First-principles data

[r2SCAN] MnSe [Fm-3m] (remark: not the ground state): G_H = 39.18 GPa, Young's modulus (Voigt–Reuss–Hill average) = 99.28 GPa, C11 = 124.6 GPa, C12 = 44.17 GPa, C44 = 38.52 GPa, max. atomic spin moment m_s = 4.530 μ_B
[SevenNet-l3i5 (machine-learned potential)] MnCoIr [Imma] (remark: not the ground state): G_H = 80.70 GPa, Young's modulus (Voigt–Reuss–Hill average) = 207.3 GPa, Hill-averaged Poisson ratio = 0.284, longitudinal sound speed in the polycrystalline material = 4.662 km/s, polycrystalline shear wave velocity = 2.560 km/s, elastic Debye temperature θ_D = 354.6 K
[LDA] rock-salt SnTe [Fm-3m]: G_H = 32.16 GPa, Young's modulus (Voigt–Reuss–Hill average) = 79.98 GPa, C11 = 148.7 GPa, C12 = 3.60 GPa, C44 = 17.32 GPa, Hill-averaged Poisson ratio = 0.243; vs lab value: shear modulus 20.8 GPa (isotropic average of measured elastic constants), Young's modulus 51.2 GPa (ultrasonic pulse echo), C11 112.5 GPa (298 K), C12 2.1 GPa (cubic, 293 K), C44 11.72 GPa (298 K), Poisson's ratio 0.267 (isotropic average of measured elastic constants)
[PET-OMAD-S+D3(BJ) (machine-learned potential)] Hf2Zr2SnS10 [P-3m1]: G_H = 31.44 GPa, Young's modulus (Voigt–Reuss–Hill average) = 77.48 GPa, C11 = 139.1 GPa, C12 = 31.33 GPa, C13 = 18.94 GPa, C33 = 58.37 GPa
[GFN1-xTB (tight binding)] In2AlP3 [P3m1]: G_H = 27.28 GPa, Young's modulus (Voigt–Reuss–Hill average) = 72.21 GPa, C11 = 108.0 GPa, C12 = 50.20 GPa, C13 = 44.82 GPa, C33 = 117.0 GPa
[PBE] LiHgP [F-43m] (remark: doubtful): G_H = 30.47 GPa, Young's modulus (Voigt–Reuss–Hill average) = 76.56 GPa, C11 = 85.08 GPa, C12 = 35.97 GPa, C44 = 35.20 GPa, Hill-averaged Poisson ratio = 0.256
[Tersoff (force field)] moissanite-6H (SiC): G_H = 182.1 GPa, Young's modulus (Voigt–Reuss–Hill average) = 430.0 GPa, C11 = 485.0 GPa, C12 = 123.4 GPa, C13 = 64.47 GPa, C33 = 544.1 GPa; vs lab value: shear modulus 194 GPa (6H, ceramic, representative of fully dense polycrystal), Young's modulus 450 GPa (6H, approximate value), C11 500 GPa (6H, single crystal, 298 K, mixed polytype specimen, predominantly 6H), C12 92 GPa (6H, 300 K, ultrasonic resonance), C13 52 GPa (6H), C33 564 GPa (6H, 70 to 300 K)
[PET-OMAD-S+D3(BJ) (machine-learned potential)] Ga2AsSb [P-4m2], in the unit cell of In2AsSb: G_H = 26.49 GPa, Young's modulus (Voigt–Reuss–Hill average) = 55.42 GPa, C11 = 58.27 GPa, C12 = -1.90 GPa, C13 = 5.89 GPa, C33 = 46.87 GPa
[MACE-MPA-0 (machine-learned potential)] Al2Ni [Fm-3m], in the unit cell of Al2Cu: G_H = 47.06 GPa, Young's modulus (Voigt–Reuss–Hill average) = 117.2 GPa, C11 = 132.6 GPa, C12 = 48.96 GPa, C44 = 50.89 GPa, Hill-averaged Poisson ratio = 0.246
[PBEsol] GaScO3 [R3]: G_H = 79.70 GPa, Young's modulus (Voigt–Reuss–Hill average) = 205.7 GPa, C11 = 339.9 GPa, C12 = 137.0 GPa, C13 = 81.96 GPa
[PET-OMat-S (machine-learned potential)] L12 TaCo3 [Pm-3m]: G_H = 119.8 GPa, Young's modulus (Voigt–Reuss–Hill average) = 305.3 GPa, C11 = 323.9 GPa, C12 = 176.2 GPa, C44 = 165.6 GPa, Hill-averaged Poisson ratio = 0.274
[MACE-MPA-0 (machine-learned potential)] Sc3In2N5 [R-3m]: G_H = 106.3 GPa, Young's modulus (Voigt–Reuss–Hill average) = 265.1 GPa, C11 = 365.9 GPa, C12 = 116.1 GPa, C13 = 81.68 GPa, C33 = 295.9 GPa
[MACE-MPA-0 (machine-learned potential)] Ba2SrSn3O9 [P-3m1]: G_H = 83.12 GPa, Young's modulus (Voigt–Reuss–Hill average) = 206.8 GPa, Hill-averaged Poisson ratio = 0.244, longitudinal sound speed in the polycrystalline material = 6.083 km/s, polycrystalline shear wave velocity = 3.540 km/s, elastic Debye temperature θ_D = 480.7 K
[GFN1-xTB (tight binding)] In5PAs4 [Cm]: G_H = 15.89 GPa, Young's modulus (Voigt–Reuss–Hill average) = 43.50 GPa
[WC] beta-HgS [F-43m]: G_H = 15.05 GPa, Young's modulus (Voigt–Reuss–Hill average) = 41.65 GPa, C11 = 70.05 GPa, C12 = 54.58 GPa, C44 = 23.44 GPa, Hill-averaged Poisson ratio = 0.384; vs lab value: C11 81.3 GPa (β, 300 K), C12 62.2 GPa (β, 300 K), C44 26.4 GPa (β, 300 K)
[MACE-MPA-0+D3(BJ) (machine-learned potential)] wurtzite CdSe [P63mc]: G_H = 11.58 GPa, Young's modulus (Voigt–Reuss–Hill average) = 31.96 GPa, C11 = 59.68 GPa, C12 = 39.04 GPa, C13 = 31.31 GPa, C33 = 75.14 GPa; vs lab value: shear modulus 15.3 GPa, Young's modulus 42 GPa, C11 70.46 GPa (hexagonal, single crystal, 298 K), C12 46.1 GPa, C13 38.9 GPa (hexagonal, single crystal, 298 K), C33 84.5 GPa (wurtzite)